When unstrained BN (P63/mmc) is measured, the volume is 9.04 Å³/atom (diffraction). At the optB88-vdW level, hexagonal BN (under uniaxial strain of +1.5% in the [1-100] direction) shows an atomic volume of 9.1 Å^3/atom.
At the PBEsol level, Si3GeSn2 [Imm2] (under uniaxial strain of +1% in the [010] direction) shows an atomic volume of 25.0 Å^3/atom.
At the PBE level, Mo3C2P [R32] (+2% equibiaxial strain in (0001)) shows an atomic volume of 12.2 Å^3/atom.
At the PBEsol level, ordered Ta0.5Nb0.5C [R-3m] shows an atomic volume of 11.0 Å^3/atom.
At the PBEsol level, Mg3InGaO6 [R3m] (under uniaxial strain of -4.5% in the [0001] direction) shows an atomic volume of 11.6 Å^3/atom.
According to PBEsol, Sn2Cu5Te7 [C2] has an atomic volume of 27.3 Å^3/atom.
Measurements on Li3SbNi2O6 (C2/m) find a volume of 9.40 Å³/atom (298 K, diffraction). According to MACE-MPA-0 (machine-learned potential), Li3SbNi2O6 [C2/m] (C2/m ordering, 67% unlike pairs) has an atomic volume of 9.7 Å^3/atom.
Experiment gives Pd (Fm-3m) a volume of 14.75 Å³/atom (diffraction). According to PBEsol, Pd [Fm-3m] has an atomic volume of 14.5 Å^3/atom.
As measured, WN (P-6m2) has a volume of 10.23 Å³/atom (diffraction). At the PBEsol level, WN [P63mc] shows an atomic volume of 11.5 Å^3/atom.
At the PBE level, PtNi2Cu4 [R3m] (-1% uniaxial strain along [0001]) shows an atomic volume of 12.3 Å^3/atom.
At the PET-OMat-S (machine-learned potential) level, ordered Hf0.25Zr0.75O2 [I-42m] (+1.5% equibiaxial strain in (110)) shows an atomic volume of 11.7 Å^3/atom.
Experimentally, AlN (P63mc) has a volume of 10.43 Å³/atom (diffraction). According to PBEsol, 3C-AlN has an atomic volume of 10.5 Å^3/atom.
Experiment gives unstrained Mg (P63/mmc) a volume of 23.24 Å³/atom (diffraction). According to PBE+D2, hcp Mg [P63/mmc] (+0.75% uniaxial strain along [11-20]) has an atomic volume of 20.8 Å^3/atom.
At the vdW-DF-C09 level, MgSnGe2O7 [C2] shows an atomic volume of 12.5 Å^3/atom.
As measured, unstrained HfPtSi (Pnma) has a volume of 15.91 Å³/atom (diffraction). According to PET-OMAD-S (machine-learned potential), HfPtSi [Pnma] (-1% biaxial strain in the (001) plane) has an atomic volume of 15.6 Å^3/atom.
Experiment gives AuSn (P63/mmc) a volume of 22.35 Å³/atom (diffraction). At the PBEsol level, delta-AuSn [P63/mmc] shows an atomic volume of 22.5 Å^3/atom.
According to PBE+D3(BJ), AlB6N7 [Fmm2] (at 1 GPa) has an atomic volume of 9.2 Å^3/atom.
At the PBE level, PbTi2SnO6 [P4/mmm] (at 6 GPa) shows an atomic volume of 12.0 Å^3/atom.
According to MACE-MPA-0 (machine-learned potential), CoNi7Al8 [Pmmm] (+0.5% equibiaxial strain in (001)) has an atomic volume of 12.0 Å^3/atom.
At the PBEsol level, SrAlP [P4/nmm] shows an atomic volume of 26.1 Å^3/atom.
At the PET-OMat-S (machine-learned potential) level, ordered FeGe0.25Si0.75 [R3] (+2% equibiaxial strain in (0001)) shows an atomic volume of 11.7 Å^3/atom.
Measurements on Si (Fd-3m) find a volume of 20.02 Å³/atom (298 K, diffraction). According to LDA, diamond cubic Si has an atomic volume of 19.7 Å^3/atom.
Experimentally, unstrained BaTiO3 (Amm2) has a volume of 12.87 Å³/atom (diffraction). At the PBE level, BaTiO3 [Amm2] (-1.5% uniaxial strain along [010]) shows an atomic volume of 13.3 Å^3/atom.
According to PBE, SrNiOTe [Cmcm] (at 2 GPa) has an atomic volume of 21.5 Å^3/atom.
At the PBE level, ordered Cd0.6Hg0.4S0.6Se0.4 [R3m] (-1.5% equibiaxial strain in (0001)) shows an atomic volume of 27.3 Å^3/atom.
At the PET-OMAD-S (machine-learned potential) level, SnGeSi [Pmm2] (under uniaxial strain of +1.5% in the [001] direction) shows an atomic volume of 25.5 Å^3/atom.
At the PBEsol level, InGa2P3 [P3m1] (under uniaxial strain of -2% in the [0001] direction) shows an atomic volume of 21.6 Å^3/atom.
In the lab, unstrained Cu2ZnSnS4 (I-4) shows a volume of 20.02 Å³/atom (293 K, diffraction). According to revPBE+D3(BJ), stannite Cu2ZnSnS4 (under uniaxial strain of +0.8% in the [001] direction) has an atomic volume of 19.4 Å^3/atom.
According to PBEsol, LaMn3Si2 [P6/mmm] (treated as non-magnetic) has an atomic volume of 14.5 Å^3/atom.
At the PET-MAD-S 1.6 (machine-learned potential) level, TiNb5W2C4 [Pm] (under uniaxial strain of +1.6% in the [001] direction) shows an atomic volume of 13.6 Å^3/atom.
According to PET-OMAD-S (machine-learned potential), Ruddlesden–Popper Li2La2Ti3O10 has an atomic volume of 11.4 Å^3/atom.
According to PBE, BaSrCl4 [P4/mmm] has an atomic volume of 31.4 Å^3/atom.